Computed values

Q: What does HSE give for Ba1 Ge2 Pt1 Sn1 (space group #107)?
A: The formation enthalpy is -0.69 eV/atom.

Q: What does GGA-PBEsol give for Al1 Co1 Ru1 Ta1 (space group #216)?
A: The formation enthalpy is -0.53 eV/atom.

Task: estimate the GGA-PBEsol result for MnCu4ZnInGa (space group P4/mmm) (1 + 1 superlattice).
Answer: formation enthalpy 0.01 eV/atom

Task: estimate the GGA-PBEsol result for Ag1 Ir2 Pt1 W4 (space group #25).
Answer: formation enthalpy -0.06 eV/atom

Task: estimate the LAK result for Zr2FeZn (space group P4/mmm) (remark: doubtful: it includes the strain energy of another functional's geometry).
Answer: formation enthalpy -0.09 eV/atom

Task: estimate the r²SCAN result for Ca1 Hf1 Sb2 (space group #166).
Answer: formation enthalpy -0.90 eV/atom

Task: estimate the r²SCAN result for As2 Nb1 (space group #12).
Answer: formation enthalpy -0.62 eV/atom

Q: What does rSCAN give for CsNaZn2P2 (space group P4mm) (remark: doubtful: it includes the strain energy of another functional's geometry)?
A: The formation enthalpy is -0.47 eV/atom.

Task: estimate the PET-OMat-S (machine-learned potential) result for Cu1 Ga2 Hf1 Ni3 Ti1 (space group #156) (2 + 2 superlattice).
Answer: formation enthalpy -0.48 eV/atom

Task: estimate the LDA result for Cr3Si-type Mo3Pt (remark: doubtful: it includes the strain energy of another functional's geometry).
Answer: formation enthalpy -0.12 eV/atom

Task: estimate the SevenNet-l3i5 (machine-learned potential) result for Ba2 O6 Pb1 Zr1 (space group #12).
Answer: formation enthalpy -2.48 eV/atom

Task: estimate the r²SCAN result for B1 Mn2 (space group #140) (remark: doubtful: it includes the strain energy of another functional's geometry).
Answer: formation enthalpy -0.13 eV/atom
When B1 Mn2 (I4/mcm) is measured, the formation enthalpy is -91.6 kJ/mol (tetragonal, 298 K).

Q: What does rev-vdW-DF2 give for Al1 Cd1 Ga1 Ti1 (space group #47) (1 + 1 superlattice)?
A: The formation enthalpy is -0.24 eV/atom.

Q: What does SevenNet-0 (machine-learned potential) give for Cu3 Ti2 (space group #129)?
A: The formation enthalpy is -0.15 eV/atom.
As measured, Cu3 Ti2 (P4/nmm) has a formation enthalpy of -46.8 kJ/mol (calorimetry).

Q: What does MS-PBEl give for Ge1 Ir2 Si1 Ti2 (space group #187)?
A: The formation enthalpy is -0.82 eV/atom.

Task: estimate the PET-OMat-S (machine-learned potential) result for Mn1 P4 Ru1 (space group #10).
Answer: formation enthalpy -0.54 eV/atom

Task: estimate the PET-OMat-S (machine-learned potential) result for Cr3 Sn1 (space group #194).
Answer: formation enthalpy 0.26 eV/atom

Task: estimate the LDA result for As1 P1 Ru3 (space group #156) (3 + 3 superlattice).
Answer: formation enthalpy -0.30 eV/atom

Task: estimate the AM05 result for ReB (space group I41/amd) (remark: doubtful: it includes the strain energy of another functional's geometry).
Answer: formation enthalpy -0.13 eV/atom

Task: estimate the HSE result for Fe2 In1 Y2 (space group #65).
Answer: formation enthalpy 0.33 eV/atom

Task: estimate the GGA-PBEsol result for Pd1 Pt1 Y6 Zn4 (space group #47) (1 + 1 superlattice).
Answer: formation enthalpy -0.60 eV/atom

Task: estimate the BLYP result for delafossite CuAlO2 (space group #166).
Answer: formation enthalpy -2.23 eV/atom

Task: estimate the LDA result for Bi1 Hf3 In1 Mn1 Zr3 (space group #143) (2 + 2 superlattice) (remark: doubtful: it includes the strain energy of another functional's geometry).
Answer: formation enthalpy -0.22 eV/atom

Task: estimate the r2SCAN+SOC result for Nb3 S1 (space group #223).
Answer: formation enthalpy -0.25 eV/atom

Task: estimate the r2SCAN+SOC result for In2 Li1 Sn1 Sr1 (space group #107).
Answer: formation enthalpy -0.49 eV/atom

Q: What does LAK give for ordered AlAs0.5P0.5 (space group #187) (3 + 3 superlattice)?
A: The formation enthalpy is -0.24 eV/atom.

Task: estimate the GGA-PBEsol result for L12 TiPt3.
Answer: formation enthalpy -0.89 eV/atom

Task: estimate the MS-B86bl result for HfRuGe (space group P-6m2).
Answer: formation enthalpy -0.62 eV/atom

Q: What does MACE-MPA-0 (machine-learned potential) give for B1 Ru1 Y2 Zn1 (space group #123)?
A: The formation enthalpy is -0.27 eV/atom.

Q: What does r2SCAN+rVV10 give for Ag3 Al1 (space group #59)?
A: The formation enthalpy is -0.04 eV/atom.

Q: What does PET-OMat-S (machine-learned potential) give for Ta1 V5 (space group #164)?
A: The formation enthalpy is 0.04 eV/atom.

Q: What does MACE-MPA-0 (machine-learned potential) give for As1 Cu3 S2 Se2 (space group #111) (2 + 2 superlattice)?
A: The formation enthalpy is -0.17 eV/atom.